{"formula": "GeLiSc", "sg": "No. 186", "xc": "SevenNet-l3i5 (machine-learned potential)", "remark": "doubtful", "heat of formation [eV/atom]": -0.64}
{"formula": "AgAu₂In", "sg": "No. 156", "xc": "GGA-PBE", "remark": "doubtful", "D(E) averaged from about 0.2 eV below to about 0.2 eV above E_F [states/eV per atom]": 0.240}
{"formula": "CLi₂N₂", "sg": "No. 139", "xc": "GGA-PBEsol", "hole effective mass (harmonic mean over directions) [m_e]": 1.108, "isotropic shear modulus μ (Hill approximation) [GPa]": 15.35, "VRH Young's modulus [GPa]": 41.91, "C11 [GPa]": 63.27, "C12 [GPa]": 31.59}
{"formula": "dolomite C₂CaMgO₆", "case": "at 3 GPa", "xc": "GGA-PBEsol", "remark": "doubtful", "hole effective mass (harmonic mean over directions) [m_e]": 3.764}
{"formula": "ScNi2Si2", "sg": "I4/mmm", "xc": "GGA-PBEsol", "remark": "without LO-TO splitting", "ω_max(Γ) [cm^-1]": 474}
{"formula": "Al₃N₂P", "sg": "No. 119", "xc": "PET-OMat-S (machine-learned potential)", "remark": "without LO-TO splitting", "ω_max(Γ) [cm^-1]": 618}
{"formula": "Al₂Lu", "sg": "No. 227", "case": "on the lattice of LaAl2", "xc": "LDA", "D(E) averaged from about 0.2 eV below to about 0.2 eV above E_F [states/eV per atom]": 0.622}
{"formula": "Hg₂S", "sg": "No. 224", "xc": "PW91", "volume per atom [Å³ per atom]": 39.0}
{"formula": "STeZn₂", "sg": "No. 115", "case": "+3% biaxial strain in the (001) plane", "xc": "GGA-PBEsol", "isotropic shear modulus μ (Hill approximation) [GPa]": 26.95, "VRH Young's modulus [GPa]": 69.61, "C11 [GPa]": 98.66, "C12 [GPa]": 27.16, "C13 [GPa]": 45.41}
{"formula": "B3 AlP", "xc": "HSE", "computed minimum vertical band gap [eV]": 4.434, "experiment": "smallest direct gap = 3.62 eV (experimental value from Madelung's handbook)"}
{"formula": "Ga2AlPSb2", "sg": "I-4m2", "xc": "PBE+D4", "hole effective mass (harmonic mean over directions) [m_e]": 0.114}
{"formula": "tetragonal BaO2", "sg": "I4/mmm", "case": "+4.5% shear strain between [110] and [001]", "xc": "r²SCAN", "mean nearest-neighbor separation [Å]": 1.890, "longest Ba bond length in the first coordination shell [Å]": 2.797}
{"formula": "AlN", "case": "-1.2% uniaxial strain along [1-100]", "xc": "PBEsol0", "computed minimum vertical band gap [eV]": 6.307, "experiment": "unstrained AlN (wurtzite, P63mc): band gap = 6.2 eV (298 K)"}
{"formula": "NbW₃", "sg": "No. 221", "xc": "WC", "D(E) averaged from about 0.2 eV below to about 0.2 eV above E_F [states/eV per atom]": 1.421, "Fermi-surface average of v_F [10⁵ m/s]": 3.518}
{"formula": "gamma-AlTi", "case": "-0.8% uniaxial strain along [110]", "xc": "GGA-PBEsol", "electron-phonon coupling constant λ": 0.443, "electronic MFP λ_e (T = 300 K) [nm]": 5.040}
{"formula": "BaCu₂Se₂", "sg": "No. 139", "xc": "r²SCAN", "heat of formation [eV/atom]": -1.03}
{"formula": "CuIrMo₂", "sg": "No. 25", "xc": "PET-OMat-S (machine-learned potential)", "bulk modulus K [GPa]": 240}
{"formula": "cubic Na₃SbSe₄", "case": "+0.5% biaxial strain in the (001) plane", "xc": "rSCAN", "volume per atom [Å³ per atom]": 26.3, "experiment": "unstrained Na3SbSe4 (I-43m): volume = 26.38 Å³/atom (diffraction)"}
{"formula": "Cs2AgAsBr6", "sg": "Fm-3m", "xc": "r²SCAN", "isotropic shear modulus μ (Hill approximation) [GPa]": 11.97, "VRH Young's modulus [GPa]": 31.36, "C11 [GPa]": 45.29, "C12 [GPa]": 18.47, "C44 [GPa]": 11.10}
{"formula": "β-cristobalite SiO2", "sg": "I-42d", "case": "+1% uniaxial strain along [001]", "xc": "GGA-PBEsol", "hole effective mass (harmonic mean over directions) [m_e]": 3.163, "E_strain [meV/atom]": 0.450, "σ_uniaxial (tensile > 0) [GPa]": 0.772}
{"formula": "Ge", "case": "+1.5% biaxial strain in the (001) plane, other dimensions held", "xc": "GFN1-xTB (tight binding)", "D(E) averaged from about 0.2 eV below to about 0.2 eV above E_F [states/eV per atom]": 0.018, "E_strain [meV/atom]": 5.059, "mean biaxial stress (tension positive) [GPa]": 2.154}
{"formula": "AlCHfN", "sg": "No. 160", "xc": "GGA-PBEsol", "volume per atom [Å³ per atom]": 10.6}
{"formula": "CaMg₂Sb₂", "sg": "No. 164", "case": "-1.5% biaxial strain in the (0001) plane", "xc": "PBE0@PBE", "computed minimum vertical band gap [eV]": 2.983}
{"formula": "AlInSb₂", "sg": "No. 115", "case": "-2.25% biaxial strain in the (001) plane", "xc": "GGA-PBEsol", "frequency of the lowest Γ-point optical mode (negative values denote imaginary frequencies) [cm^-1]": 41.38, "lattice thermal conductivity at 300 K, averaged over x, y and z [W m-1 K-1]": 11.84, "300 K lattice thermal conductivity (LTC) transverse to the c axis [W m-1 K-1]": 12.50, "κ_L along the c axis at 300 K [W m-1 K-1]": 10.52, "average lattice thermal conductivity of the isotopically pure crystal at 300 K [W m-1 K-1]": 11.91}
{"formula": "Al4As3P", "sg": "P-43m", "xc": "PET-OMat-S+D3(BJ) (machine-learned potential)", "remark": "doubtful", "lattice thermal conductivity at 300 K, averaged over x, y and z [W m-1 K-1]": 53.07, "average lattice thermal conductivity of the isotopically pure crystal at 300 K [W m-1 K-1]": 53.07}
{"formula": "In2PSb", "sg": "R3m", "case": "on the lattice of In2PAs", "xc": "GGA-PBEsol", "computed energy gap [eV]": 0.00}
{"formula": "InN₂Sc", "sg": "No. 156", "xc": "GGA-PBEsol", "electron band mass [m_e]": 0.20}
{"formula": "NiAs-type CuSn", "case": "+1% uniaxial strain along [0001]", "xc": "GGA-PBEsol", "unit-cell parameter a [Å]": 4.107, "lattice parameter c [Å]": 5.030, "D_calc [g cm⁻³]": 8.237, "mean nearest-neighbor separation [Å]": 2.600, "d_min(Sn–first shell) [Å]": 2.684, "longest Sn bond length in the first coordination shell [Å]": 2.684, "experiment": "unstrained CuSn (NiAs type, P63/mmc): a = 4.198, c = 5.096 Å"}
{"formula": "AlB2-type B₂Nb", "sg": "No. 191", "case": "+1% uniaxial strain along [0001], other dimensions held", "xc": "MACE-MPA-0 (machine-learned potential)", "remark": "without LO-TO splitting", "ω_max(Γ) [cm^-1]": 757}
{"formula": "rock-salt PbSe", "sg": "No. 225", "case": "-1% uniaxial strain along [001]", "xc": "PET-MAD-S 1.6 (machine-learned potential)", "volume per atom [Å³ per atom]": 29.4, "experiment": "unstrained PbSe (Fm-3m): volume = 28.45 Å³/atom (120 K, diffraction)"}
{"formula": "SiTa₂", "sg": "No. 140", "xc": "GGA-PBEsol", "bulk modulus K [GPa]": 229}
{"formula": "TeZn", "sg": "No. 160", "xc": "PET-OMat-S (machine-learned potential)", "energy relative to wurtzite [meV/atom]": -1.75}